How well do first-principles methods describe C5H7Cl2NO2 (P21/c)?

Volume
- calculated, r2SCAN+rVV10: 10.82 Å³/atom
- measured: 11.33 Å³/atom (173 K, diffraction)